* triclinic Y4NiCr3O12 [No. 2]: HSE06 theoretical min. direct gap 1.59 eV
* triclinic AgBiFe2O6(O2) [No. 1]: HSE06 theoretical min. direct gap 0.95 eV, theoretical electronic band gap E_g with SOC included 0.81 eV
* tetragonal NaCdPSe4 [No. 82]: HSE06 theoretical min. direct gap 3.23 eV, theoretical electronic band gap E_g with SOC included 2.95 eV
* trigonal CsYMnI6 [No. 149]: HSE06 theoretical min. direct gap 3.87 eV, theoretical electronic band gap E_g with SOC included 3.64 eV
* monoclinic BaBe(PO4)F [No. 9]: GW (G0W0@r2SCAN) theoretical min. direct gap 9.92 eV, QP renormalization factor Z_VBM 0.81, Z factor at the conduction band edge 0.87, theoretical electronic band gap E_g with SOC included 9.68 eV, theoretical minimum direct band gap with spin-orbit coupling 9.92 eV
* monoclinic Sr3CoNb2O9 [No. 12]: HSE06 theoretical min. direct gap 3.19 eV
* Rb4PtP2 [R-3m]: HSE06 theoretical min. direct gap 1.10 eV
* rhombohedral Cd4ZnSe5 [No. 160]: HSE06 theoretical min. direct gap 1.57 eV, theoretical electronic band gap E_g with SOC included 1.43 eV, theoretical minimum direct band gap with spin-orbit coupling 1.43 eV
* KPu(SO4)2 [P-1]: HSE06 theoretical min. direct gap 3.58 eV
* triclinic C14H15Br2NO [No. 2]: HSE06 theoretical min. direct gap 4.85 eV, theoretical electronic band gap E_g with SOC included 4.77 eV
* cubic Cs2KGdBr6 [No. 225]: HSE06 theoretical min. direct gap 5.42 eV
* trigonal Cs3TlNi2F9 [No. 164]: HSE06 theoretical min. direct gap 1.34 eV, theoretical electronic band gap E_g with SOC included 1.02 eV
* K7Fe5S10 [C2/c]: HSE06 theoretical min. direct gap 2.34 eV
* monoclinic CsNpF5 [No. 15]: HSE06 theoretical min. direct gap 4.11 eV
* tetragonal BaBe2N2 [No. 140]: GW (G0W0@r2SCAN) theoretical min. direct gap 2.76 eV, QP renormalization factor Z_VBM 0.76, Z factor at the conduction band edge 0.82, theoretical electronic band gap E_g with SOC included 2.72 eV, theoretical minimum direct band gap with spin-orbit coupling 2.76 eV
* monoclinic Li2Sc2PaSe6 [No. 12]: HSE06 theoretical min. direct gap 1.66 eV
* orthorhombic Rb4OF2 [No. 55]: HSE06 theoretical min. direct gap 3.09 eV, theoretical electronic band gap E_g with SOC included 2.96 eV
* dolerophanite (copper oxysulfate): HSE06 theoretical min. direct gap 3.50 eV
* rhombohedral Sr2LaF7 [No. 160]: HSE06 theoretical min. direct gap 7.95 eV, theoretical electronic band gap E_g with SOC included 7.83 eV
* BaTi2O5 [C2]: HSE06 theoretical min. direct gap 4.21 eV, theoretical electronic band gap E_g with SOC included 3.68 eV [experimental value: optical gap = 3.4 eV (roughly, at an unstated temperature, from the optical absorption edge, on a single crystal)]
* Ruddlesden-Popper K3Mn2F7: HSE06 theoretical min. direct gap 5.03 eV
* monoclinic KNd(SO4)2·H2O [No. 14]: r2SCAN (remark: 4f levels left out) theoretical min. direct gap 6.37 eV
* monoclinic Cs2La2ZrSe6 [No. 12]: r2SCAN+rVV10 theoretical min. direct gap 2.20 eV
* monoclinic Li3Pb2PaSe6 [No. 12]: HSE06 theoretical min. direct gap 2.08 eV, theoretical electronic band gap E_g with SOC included 1.83 eV, theoretical minimum direct band gap with spin-orbit coupling 1.90 eV
* trigonal K3NaAg2H6 [No. 164]: r2SCAN theoretical min. direct gap 2.23 eV
* cubic AgBi5S8 [No. 216]: HSE06 theoretical min. direct gap 2.21 eV, theoretical electronic band gap E_g with SOC included 1.48 eV, theoretical minimum direct band gap with spin-orbit coupling 1.65 eV
* rhombohedral CsSb(PO4)2 [No. 148]: HSE06 theoretical min. direct gap 5.38 eV, theoretical electronic band gap E_g with SOC included 5.23 eV, theoretical minimum direct band gap with spin-orbit coupling 5.38 eV
* CsBiSnI6 [P312]: HSE06 theoretical min. direct gap 2.77 eV, theoretical electronic band gap E_g with SOC included 1.77 eV, theoretical minimum direct band gap with spin-orbit coupling 1.80 eV
* monoclinic GdSb3O9 [No. 11]: HSE06 theoretical min. direct gap 3.35 eV, theoretical electronic band gap E_g with SOC included 3.35 eV
* monoclinic Na2HgZrSe4 [No. 10]: HSE06 theoretical min. direct gap 0.97 eV, theoretical electronic band gap E_g with SOC included 0.87 eV, theoretical minimum direct band gap with spin-orbit coupling 0.96 eV
* monoclinic C16H13ClN2O3 [No. 9]: r2SCAN+rVV10 theoretical min. direct gap 2.64 eV
* triclinic AgSe [No. 2]: HSE06 theoretical min. direct gap 0.83 eV, theoretical electronic band gap E_g with SOC included 0.57 eV, theoretical minimum direct band gap with spin-orbit coupling 0.83 eV